| Crystal | Space group | Case | expt. | Theory | Result |
|---|---|---|---|---|---|
| Ag2HgGeSeTe3 | Ama2 | - | - | r2SCAN | density 6.401 g/cm³; mean distance to the nearest neighbour 2.611 Å; lattice constant a 8.938 Å; lattice constant b 8.808 Å; lattice constant c 12.53 Å |
| MgAgAlSe3 | Cm | - | - | r2SCAN | density 4.354 g/cm³; mean distance to the nearest neighbour 2.449 Å; lattice constant a 13.74 Å; lattice constant b 4.056 Å; lattice constant c 6.014 Å; β of the conventional cell 115.7 ° |
| RuCu3Co5 | I-4m2 | - | - | r2SCAN | density 7.893 g/cm³; mean distance to the nearest neighbour 2.394 Å; lattice constant a 3.337 Å; lattice constant c 22.15 Å; mean distance from the Co site to its first shell of neighbours 2.575 Å |
| Ag2Li2TiS4 | Aem2 | - | - | PBEsol | density 3.654 g/cm³; mean distance to the nearest neighbour 2.361 Å; lattice constant a 8.183 Å; lattice constant b 8.417 Å; lattice constant c 10.71 Å |
| Cu2CdPbTe4 | I-42m | - | - | r2SCAN | density 6.380 g/cm³; mean distance to the nearest neighbour 2.659 Å; lattice constant a 6.300 Å; lattice constant c 12.55 Å; mean distance from the Pb site to its 4 nearest neighbours 2.923 Å |
| La2CuSi2 | C2/m | - | - | PBEsol | density 6.030 g/cm³; mean distance to the nearest neighbour 2.678 Å; lattice constant a 11.03 Å; lattice constant b 4.201 Å; lattice constant c 10.76 Å; β of the conventional cell 118.6 ° |
| BaCaRh2O8 | C2 | - | - | r2SCAN | density 4.616 g/cm³; mean distance to the nearest neighbour 1.959 Å; lattice constant a 7.211 Å; lattice constant b 9.478 Å; lattice constant c 6.093 Å; β of the conventional cell 118.0 ° |
| HgMgSeTe | P3m1 | - | - | r2SCAN | density 5.716 g/cm³; mean distance to the nearest neighbour 2.710 Å; lattice constant a 4.460 Å; lattice constant c 14.55 Å; mean distance from the Mg site to its 4 nearest neighbours 2.731 Å |
| InAlTe2 | Cm | - | - | HSE06 | density 5.063 g/cm³; mean distance to the nearest neighbour 2.768 Å; lattice constant a 6.898 Å; lattice constant b 12.68 Å; lattice constant c 6.866 Å; β of the conventional cell 119.9 ° |
| Cu2CdGeTe4 | Ama2 | - | Cu2CdGeTe4 (stannite, I-42m): density = 6.12 g/cm³ (300 K, X-ray) | r2SCAN | density 5.889 g/cm³; mean distance to the nearest neighbour 2.595 Å; lattice constant a 8.786 Å; lattice constant b 8.676 Å; lattice constant c 12.17 Å |
| BiPTe | Pnma | - | - | r2SCAN | density 6.814 g/cm³; mean distance to the nearest neighbour 2.689 Å; lattice constant a 8.599 Å; lattice constant b 3.940 Å; lattice constant c 10.57 Å; mean distance from the P site to its 3 nearest neighbours 2.503 Å |
| Zn2Hg2SeTe3 | P3m1 | - | - | PBEsol | density 6.931 g/cm³; mean distance to the nearest neighbour 2.641 Å; lattice constant a 4.366 Å; lattice constant c 14.42 Å; mean distance from the Zn site to its 4 nearest neighbours 2.649 Å |
| Hg5ZnSe5Te | Pmm2 | - | - | r2SCAN | density 7.481 g/cm³; mean distance to the nearest neighbour 2.649 Å; lattice constant a 4.348 Å; lattice constant b 4.369 Å; lattice constant c 18.59 Å; mean distance from the Hg site to its 4 nearest neighbours 2.694 Å |
| MgHgSe2 | P-6m2 | - | - | PBEsol | density 6.017 g/cm³; mean distance to the nearest neighbour 2.634 Å; lattice constant a 4.562 Å; lattice constant c 5.861 Å; mean distance from the Hg site to its 5 nearest neighbours 2.753 Å |
| C12H12I4CuN2 | P-1 | - | - | r2SCAN+D3(BJ) | density 2.983 g/cm³; mean distance to the nearest neighbour 1.347 Å; lattice constant a 6.918 Å; lattice constant b 7.701 Å; lattice constant c 8.803 Å; mean distance from the I site to its 3 nearest neighbours 2.811 Å |
| Nb2WReS8 | Pmm2 | - | - | r2SCAN+rVV10 | density 6.057 g/cm³; mean distance to the nearest neighbour 2.426 Å; lattice constant a 3.279 Å; lattice constant b 12.09 Å; lattice constant c 5.618 Å; mean distance from the S site to its 3 nearest neighbours 2.434 Å |
| NbPtAg3Pd | C2/m | - | - | r2SCAN | density 12.08 g/cm³; mean distance to the nearest neighbour 2.746 Å; lattice constant a 7.995 Å; lattice constant b 7.596 Å; lattice constant c 6.785 Å; β of the conventional cell 106.6 ° |
| Hf4GaC2Te | P-6m2 | - | - | PBEsol | density 11.73 g/cm³; mean distance to the nearest neighbour 2.442 Å; lattice constant a 3.364 Å; lattice constant c 13.51 Å; mean distance from the Ga site to its 12 nearest neighbours 3.148 Å |
| Mg4GaPb | R-3m | - | - | r2SCAN | density 4.247 g/cm³; mean distance to the nearest neighbour 2.798 Å |
| Pd5Co2Sn | I4/mmm | - | - | r2SCAN | density 10.90 g/cm³; mean distance to the nearest neighbour 2.657 Å; lattice constant a 3.929 Å; lattice constant c 15.18 Å; mean distance from the Pd site to its 12 nearest neighbours 2.763 Å |
| Ba2Mg4CoPt | Pm | - | - | r2SCAN | density 4.755 g/cm³; mean distance to the nearest neighbour 2.887 Å; lattice constant a 8.861 Å; lattice constant b 8.386 Å; lattice constant c 8.880 Å; β of the conventional cell 96.38 ° |
| SnMoSSe3 | Pm | - | - | r2SCAN+rVV10 | density 5.719 g/cm³; mean distance to the nearest neighbour 2.515 Å; lattice constant a 5.870 Å; lattice constant b 3.555 Å; lattice constant c 6.735 Å; β of the conventional cell 92.19 ° |
| MgCo2Pd9 | I4/mmm | - | - | r2SCAN | density 10.47 g/cm³; mean distance to the nearest neighbour 2.712 Å; lattice constant a 5.461 Å; lattice constant c 23.39 Å; mean distance from the Co site to its 12 nearest neighbours 2.729 Å |
| Mo2Rh3Co3 | Amm2 | - | - | PBEsol | density 11.18 g/cm³; mean distance to the nearest neighbour 2.546 Å; lattice constant a 4.199 Å; lattice constant b 5.289 Å; lattice constant c 9.065 Å; mean distance from the Rh site to its 12 nearest neighbours 2.618 Å |
| Lu4Sn3PbO14 | R-3m | - | - | HSE06 | density 8.835 g/cm³; mean distance to the nearest neighbour 2.102 Å; lattice constant a 7.348 Å; lattice constant c 17.93 Å; mean distance from the Pb site to its 6 nearest neighbours 2.131 Å |
| Ti4AuAsC2 | P-6m2 | - | - | r2SCAN | density 7.435 g/cm³; mean distance to the nearest neighbour 2.291 Å; lattice constant a 3.137 Å; lattice constant c 12.77 Å; mean distance from the C site to its 6 nearest neighbours 2.145 Å |
| KBe2BO3F2 | R32 | geometry optimized from trigonal R32 | density = 2.4 g/cm³ (single crystal), a = 4.427, c = 18.744 Å (diffraction) | r2SCAN | density 2.448 g/cm³; mean distance to the nearest neighbour 1.591 Å; lattice constant a 4.431 Å; lattice constant c 18.43 Å; shortest distance from Be to another atom 1.523 Å |
| Hf3Zr2TiCu6 | Cmm2 | - | - | r2SCAN | density 9.633 g/cm³; mean distance to the nearest neighbour 2.649 Å; lattice constant a 4.586 Å; lattice constant b 13.79 Å; lattice constant c 6.251 Å; mean distance from the Cu site to its 14 nearest neighbours 2.907 Å |
| D022 ZrAl3 | - | - | ZrAl3 (tetragonal, I4/mmm): density = 4.1 g/cm³ | r2SCAN | density 4.102 g/cm³; mean distance to the nearest neighbour 2.788 Å; lattice constant a 3.943 Å; lattice constant c 8.969 Å; mean distance from the Zr site to its 12 nearest neighbours 2.920 Å |
| YSn3N4 | P63/mmc | - | - | r2SCAN | density 7.148 g/cm³; mean distance to the nearest neighbour 2.335 Å; lattice constant a 3.284 Å; lattice constant c 24.92 Å; mean distance from the Sn site to its 6 nearest neighbours 2.518 Å |
| Cr6NiPt | Pm-3 | - | - | r2SCAN | density 9.893 g/cm³; mean distance to the nearest neighbour 2.194 Å; lattice constant a 4.562 Å; mean distance from the Cr site to its 14 nearest neighbours 2.654 Å |
| Cd3Mg2Se5 | Imm2 | - | - | PBEsol | density 4.736 g/cm³; mean distance to the nearest neighbour 2.596 Å; lattice constant a 4.269 Å; lattice constant b 21.27 Å; lattice constant c 6.027 Å; mean distance from the Mg site to its 4 nearest neighbours 2.574 Å |